Bi2GeS5 (P21/c)
functional: r²SCAN+rVV10
volume: 24.7 Å³/atom

PdCu4 (P42/m)
functional: r2SCAN meta-GGA
volume: 12.2 Å³/atom
experimental value: volume 12.44 Å³/atom (diffraction)

Fe2Ni (Pnma)
functional: r2SCAN meta-GGA
volume: 11.5 Å³/atom

Cu3ZrO5 (P21/c)
functional: r2SCAN meta-GGA
volume: 11.1 Å³/atom

KCrTeSe (F-43m)
functional: r²SCAN+rVV10
volume: 25.6 Å³/atom

Li2MoTe3 (Pc)
functional: r2SCAN meta-GGA
volume: 25.6 Å³/atom

BiInNbTe5 (P63mc)
functional: r²SCAN+rVV10
volume: 31.5 Å³/atom

Ba2MnF7 (P21/c)
functional: r²SCAN+U
volume: 17.6 Å³/atom

NiScRhO5 (Cc)
functional: r²SCAN+U
volume: 10.9 Å³/atom

PtIr2O6 (Pnma)
functional: r2SCAN meta-GGA
volume: 10.9 Å³/atom

CuAl2SbO6 (P63/mcm)
functional: r²SCAN+rVV10
volume: 11.8 Å³/atom

AuAl (P212121)
functional: r2SCAN meta-GGA
volume: 17.2 Å³/atom

NiSnSb2S6 (Pmn21)
functional: r²SCAN+rVV10
volume: 21.6 Å³/atom

Zr2CO2 (C2/m)
functional: r²SCAN+rVV10
volume: 12.6 Å³/atom

V3Cr5Ag2 (P4mm)
functional: r2SCAN meta-GGA
volume: 14.1 Å³/atom

YGaO2 (P3m1)
functional: r2SCAN meta-GGA
volume: 14.3 Å³/atom

LiMgSc5V2N8 (P31m), without spin polarization
functional: r2SCAN meta-GGA
volume: 10.4 Å³/atom

RaBa2HfO5 (Immm)
functional: r2SCAN meta-GGA
volume: 18.2 Å³/atom

Sc6Fe16Si7 (I4/mmm)
functional: r2SCAN meta-GGA
volume: 13.7 Å³/atom

Sr2Ga2Ta2O9 (P-3m1)
functional: r2SCAN meta-GGA
volume: 12.5 Å³/atom

Ag3AlGe2 (P-4m2)
functional: r2SCAN meta-GGA
volume: 19.4 Å³/atom

ScInSb2 (P2/m)
functional: r²SCAN+rVV10
volume: 29.1 Å³/atom

La2ScAs (I4/mmm)
functional: r2SCAN meta-GGA
volume: 29.5 Å³/atom

Mn2Au2Te (P4/nmm)
functional: r²SCAN+rVV10
volume: 21.6 Å³/atom

Sc2WN4 (Cm)
functional: r2SCAN meta-GGA
volume: 13.5 Å³/atom

SnO (Pmn21)
functional: r²SCAN+rVV10
volume: 19.0 Å³/atom
experimental value: SnO (P4/nmm): volume 17.48 Å³/atom (diffraction)

LiVF3 (R3c)
functional: r²SCAN+U
volume: 10.9 Å³/atom

AgAlTi2O6 (Pnma)
functional: r2SCAN meta-GGA
volume: 10.6 Å³/atom

Mg2Ga2PN5 (P1)
functional: r²SCAN+rVV10
volume: 11.0 Å³/atom

SrRu2S5 (Pca21)
functional: r2SCAN meta-GGA
volume: 18.3 Å³/atom

NiIr (R-3m)
functional: r2SCAN meta-GGA
volume: 12.7 Å³/atom

BaLaNbO5 (P63/mmc)
functional: r2SCAN meta-GGA
volume: 17.0 Å³/atom